Computed values

r2SCAN+rVV10 predicts that NpAs2 (space group P4/nmm) has a largest local moment of 3.09 μB, a spontaneous magnetization of 0.00 T, a magnitude of the spin polarisation P at the Fermi energy of 0.00 % and an energy of the lowest non-ferromagnetic order relative to the ferromagnetic state of -13 meV per magnetic atom. When it is measured, the ordered moment is 1.45 μB (single crystal, for Np, ferromagnetic phase below 18 K, moments along c, neutron diffraction). HSE predicts that β-NaGaO$_{2}$ has a computed minimum direct band gap of 4.66 eV and a computed band gap including spin-orbit coupling of 4.65 eV. r²SCAN gives a (3 3 1) slab of Y$_{2}$Ir$_{6}$B (space group #225) a vacuum work function of 4.11 eV. r²SCAN predicts that DyIr6B4 (space group Pmmm) has an enthalpy of formation of -0.40 eV atom⁻¹. r²SCAN predicts that Mg$_{3}$AgAu$_{6}$ (space group #11) has a ρ of 13.04 g cm⁻³, an E$_{compound}$ − E$_{competing}$ phases of 9 meV per atom, a crystal binding energy relative to isolated atoms of 3.26 eV atom⁻¹ and an electronic DOS g(E$_{F}$) of 0.26 per eV per atom. r²SCAN predicts that the point defect $\mathrm{P_{i}}$ in Ti$_{8}$GeSi$_{7}$ (space group #2) has a P binding energy (one added atom) of -2.74 eV, a ΔV on adding one P atom of 16.6 Å3 and a difference in total cell magnetic moment (with minus without one interstitial P atom) of 0.00 μB. r2SCAN+rVV10 predicts that a (2 0 $\bar{1}$) slab of RbAg$_{2}$CuTe$_{2}$ (space group #12) has a γ$_{surf}$ of 0.44 J/m². r²SCAN gives Al$_{2}$Si$_{2}$O$_{7}$ (space group #12) a shear modulus of elasticity of 76 GPa and a Young's modulus of elasticity of 202 GPa. r2SCAN+D4 gives Cd(C$_{4}$H$_{4}$N$_{2}$)(SCN)$_{2}$ (space group #11) an enthalpy of formation of 0.03 eV atom⁻¹. r²SCAN gives ZrP$_{2}$O$_{7}$ (space group #58) a magnetization M of 0.00 μ_B/atom. G0W0 with spin-orbit coupling predicts that BaZrN2 (space group P4/nmm) has a computed energy band gap of 2.15 eV. In the lab, BaZrN2 (P4/nmm) shows a band gap of 1.97 eV (polycrystal, optical absorption edge). r²SCAN gives a (0 1 0) slab of ZnSn$_{2}$As$_{3}$ (space group #9) a γ$_{surf}$ of 0.27 J/m². r²SCAN gives Er$_{2}$Ir$_{2}$In (space group #71) a minimum anti-site pair energy of 1.31 eV. r2SCAN+rVV10 gives a (21$\bar{3}$0) slab of CaIn$_{2}$P$_{2}$ (space group #194) a γ$_{surf}$ of 0.99 J/m². r2SCANh predicts that HfSi$_{26}$C$_{27}$ (space group #216) has a computed energy band gap of 2.33 eV. HSE predicts that Sr2GaGeP (space group P21/m) has an enthalpy of formation of -0.80 eV atom⁻¹.